HISS run on Cu1 Sb1 Sr1 (P63/mmc) finished: volume per atom = 26.3 Å³ per atom
MACE-MPA-0 (machine-learned potential) run on O1 Se2 V1 Y1 (C2/m) finished: volume per atom = 18.9 Å³ per atom
DFT-HSE06 run on HfTaMo4 (Cmmm) finished: formation energy per atom = -0.13 eV atom⁻¹
rMS-RPBEl run on Ag1 La3 O6 (P2/m) finished: hole effective mass mh* harmonically averaged over directions = 2.356 m0
PET-OMat-S (machine-learned potential) run on Sn1 Zn2 Zr2 (Cmmm) finished: incompressibility = 98 GPa
DFT (LDA) run on Cd2ZrN2 (P-3m1) finished: formation energy per atom = -0.95 eV atom⁻¹
MACE-MPA-0 (machine-learned potential) run on Ag1 Ca2 Ga1 Rh1 (Imm2) finished: formation energy per atom = -0.51 eV atom⁻¹
DFT-PBEsol run on Sr2NiCuSb2 (P-6m2), +2.4% biaxial strain in the (0001) plane (remark: without LO-TO splitting) finished: ω_max(Γ) = 183 cm-1
DFT (LDA) run on Ca2 I6 Mn1 (P-31m) finished: max. atomic spin moment ms = 4.295 μ_B, G_Hill = 10.06 GPa, VRH Young's modulus = 25.77 GPa, elastic stiffness constant C11 = 41.35 GPa, elastic stiffness constant C12 = 12.59 GPa, elastic stiffness constant C13 = 10.84 GPa
WC run on Ti4NbVSi4 (P4/m) finished: formation energy per atom = -0.78 eV atom⁻¹
optPBE-vdW run on As6 Ge3 Mg1 Zn2 (C2), using the Zn2CdGe3As6 cell parameters finished: theoretical band gap = 0.00 eV
DFT-r2SCAN run on Cs1 In2 Rb3 Te4 Tl2 (Pm) finished: volume per atom = 43.1 Å³ per atom
r2SCAN+SOC run on Y8Si5C (I-4) finished: volume per atom = 23.3 Å³ per atom
DFT-PBEsol run on Hf2MnRh (P4/mmm), +1.6% uniaxial strain along [110], other dimensions held finished: DOS within ~0.2 eV of EF = 0.330 states/eV per atom, energy difference ΔE with respect to the unstrained lattice = 3.605 meV/atom, uniaxial stress (tension positive) = 4.438 GPa
DFT-HSE06 run on As1 Cl1 Hg3 I2 (Pm) finished: formation energy per atom = -0.42 eV atom⁻¹
DFT-r2SCAN run on Ge5HfN8 (R-3m) finished: CBM effective mass = 0.18 m0
DFT-HSE06 run on Ag2 Be1 Ge1 S4 (I-4) finished: theoretical minimum vertical band gap = 2.699 eV
OFR2 run on Al2 Si1 Zr1 (I-4m2) finished: volume per atom = 16.3 Å³ per atom
DFT-HSE06 run on YSO (Cmce) (remark: without LO-TO splitting) finished: ω_max(Γ) = 578 cm-1
LAK run on aluminum finished: DOS within ~0.2 eV of EF = 0.338 states/eV per atom, mean Fermi speed = 15.59 10⁵ m/s, directionally averaged bare plasma frequency = 12.35 eV, product of resistivity and electron mean free path, averaged over directions = 5.460 10⁻¹⁶ Ω m²; vs measured: plasma energy = 15.3 eV (Drude fit to optical data), product of resistivity and mean free path = 7.6 10⁻¹⁶ Ω m² (single crystal, by Fuchs' model, residual resistivity against thickness)
HSE06+D3 run on H1 I1 Se1 Ti1 (Cm) finished: theoretical band gap = 1.54 eV
r2SCAN+rVV10 run on Ca5 O1 Sb2 Te1 (P4/mmm) finished: formation energy per atom = -1.87 eV atom⁻¹
DFT-PBEsol run on ordered MgS0.4Te0.6 (I-4m2) finished: volume per atom = 28.4 Å³ per atom
rev-vdW-DF2 run on Ba2 La1 O6 Ru1 (P-1) (remark: not the ground state) finished: net magnetization = 0.30 μB per atom
MACE-MPA-0 (machine-learned potential) run on Hf1 N6 Y4 Zr1 (C2/m) finished: transverse acoustic velocity vT in polycrystalline form = 4.240 km s⁻¹, Debye temperature derived from elastic moduli = 583.7 K
DFT-HSE06 run on TaRh (P4/mmm) finished: DOS within ~0.4 eV of EF = 0.629 states/eV per atom
Stillinger-Weber (force field) run on Hg3 S2 Te2 Zn1 (Pmm2), +2.4% biaxial (001) strain at constant perpendicular cell length finished: minimum optical phonon frequency ω_min at the Γ point (imaginary modes negative) = 41.42 cm-1
DFT-PBEsol run on strontium telluride (P63/mmc) finished: theoretical band gap = 1.68 eV; vs measured: SrTe (Fm-3m): smallest direct gap = 3.6 eV (optical spectroscopy)
DFT-r2SCAN run on HfZr2PtS8 (C2/m) finished: volume per atom = 22.4 Å³ per atom
HSE12s run on GaSb3As4 (P-3m1), on the lattice of GaAl3As4 finished: DOS within ~0.2 eV of EF = 0.320 states/eV per atom
AM05 run on RuPtCuAl (Pmmm) finished: volume per atom = 13.1 Å³ per atom
r2SCANh+SOC run on Ca2CdIBr5 (Cm), +2.4% uniaxial strain along [010], other dimensions held finished: theoretical band gap = 3.75 eV